DFT results

We ran HSEsol on AgCoCu [C2/m, No. 12] (remark: doubtful: the cells may be in different spin or electronic states, so their differences needn't come from the stated change) and found that its magnetization M is 0.68 Bohr magnetons per atom. When the (010) surface of WVO4 [Pmn21] (9.4 Å film) is calculated with r²SCAN+rVV10 (remark: doubtful: the k-mesh, or the interpolation on it, may be too coarse), the magnetization M is 0.25 Bohr magnetons per atom. We ran HSE06 on the (010) MnNi$_5$ surface [Cmmm, No. 65] (15.7 Å film) and found that its magnetization M is 1.31 Bohr magnetons per atom. When a (110) slab of Fe$_3$MnPdPt (about 8 Å thick (on the ordered crystal's own axes), with Ni for the outermost Mn) is calculated with r2SCAN, the magnetization M is 2.07 Bohr magnetons per atom. We ran PBEsol+U+D4 on a sheet of NpSeO5 [P21/m] (2 layers) and found that its magnetization M is 0.14 Bohr magnetons per atom. When the (100) CoPd$_2$ surface [C2/m, No. 12] (9.7 Å film) is calculated with r2SCAN, the magnetization M is 0.92 Bohr magnetons per atom. When MnPd$_6$TiZn$_8$ [I4/mmm, No. 139] is calculated with r2SCAN (remark: doubtful), the magnetization M is 0.16 Bohr magnetons per atom. We ran vdW-DF2 on the (100) Si$_2$Ti$_2$V surface [P4/mbm, No. 127] (6.4 Å film) and found that its magnetization M is 0.27 Bohr magnetons per atom. When ordered Co$_2$Si$_{0.25}$Ge$_{0.75}$ [Pm, No. 6] is calculated with r2SCAN, the magnetization M is 0.55 Bohr magnetons per atom. When the (11$\bar{2}$0) NTiV surface [P3m1, No. 156] (7.2 Å film) is calculated with r2SCAN, the magnetization M is 0.19 Bohr magnetons per atom. We ran r2SCAN on FeIr$_2$ [C2/m, No. 12] (remark: not the ground state) and found that its magnetization M is 1.11 Bohr magnetons per atom. When a (100) slab of GeSbTa (about 7 Å thick (on the ordered crystal's own axes), with V for the outermost Ta) is calculated with PBEsol, the magnetization M is 0.27 Bohr magnetons per atom. When Ni$_7$Zn$_3$ [C2/m, No. 12] is calculated with HISS (remark: doubtful: the run may have ended in a false, metastable or unconverged electronic or spin state), the magnetization M is 0.37 Bohr magnetons per atom. We ran LDA on a nanosheet of Hf$_3$S$_4$Se$_4$V [Pm, No. 6] (1 layer) and found that its magnetization M is 0.09 Bohr magnetons per atom. We ran PBEsol on the (10$\bar{1}$0) AgCePb surface [P6$_3$mc, No. 186] (4.2 Å film) and found that its magnetization M is 0.42 Bohr magnetons per atom. When the (010) surface of Hf2TiIrO8 [Cmm2] (10.1 Å film) is calculated with HISS, the magnetization M is 0.08 Bohr magnetons per atom. We ran HSE06 on a (001) slab of Co$_5$Ni$_2$ (about 11 Å thick ({210} on the underlying cubic axes), with Ru for the outermost Co) (remark: doubtful: the run may have ended in a false, metastable or unconverged electronic or spin state) and found that its magnetization M is 1.69 Bohr magnetons per atom. When a (001) slab of ClNdTe (about 8 Å thick, with S for the outermost Te) is calculated with r2SCAN, the magnetization M is 1.00 Bohr magnetons per atom. We ran r2SCAN on CoRh [P4mm, No. 99] and found that its magnetization M is 1.36 Bohr magnetons per atom. We ran r2SCAN on the (110) surface of RuNbO4 [I41md] (7.2 Å film) and found that its magnetization M is 0.17 Bohr magnetons per atom. When a (110) film of HfTiMoNi (about 9 Å thick, with Fe for the outermost Ni) is calculated with r2SCAN (remark: doubtful), the magnetization M is 0.23 Bohr magnetons per atom. When AlCoY$_2$ [P4/mmm, No. 123] is calculated with OFR2, the magnetization M is 0.20 Bohr magnetons per atom. We ran BLYP on In$_3$MnS$_8$Zn$_2$ [R$\bar{3}$m, No. 166] and found that its magnetization M is 0.29 Bohr magnetons per atom. We ran r²SCAN+rVV10 on the (100) surface of CoPt2Ni [I4/mmm] (5.7 Å film) and found that its magnetization M is 1.02 Bohr magnetons per atom. We ran r2SCAN on the (11$\bar{2}$0) Ni$_2$Pt$_7$ surface [P$\bar{3}$1m, No. 162] (9.4 Å film) and found that its magnetization M is 0.49 Bohr magnetons per atom. When the (110) surface of MnFe2Ge [F-43m] (4.0 Å film) is calculated with PBEsol+SOC, the magnetization M is 1.90 Bohr magnetons per atom. When Fe$_{11}$Si [Cmmm, No. 65] is calculated with r2SCAN, the magnetization M is 2.32 Bohr magnetons per atom. When FeN2 [Pnnm] is calculated with rVV10, the magnetization M is 0.03 Bohr magnetons per atom. Experimentally, AlCo2Ta (Fm-3m) has a saturation moment per atom of 0.375 μB. We ran PBEsol+SOC on L21 AlCo$_2$Ta and found that its magnetization M is 0.48 Bohr magnetons per atom. We ran PBEsol on CoFe$_2$Ga$_8$Ru$_5$ [I4/mmm, No. 139] and found that its magnetization M is 0.17 Bohr magnetons per atom. We ran TM on CoCrP [Pnma, No. 62] and found that its magnetization M is 0.63 Bohr magnetons per atom. When the (001) surface of Fe2Rh2Pt5 [Fmmm] (11.5 Å film) is calculated with BEEF-vdW, the magnetization M is 1.01 Bohr magnetons per atom.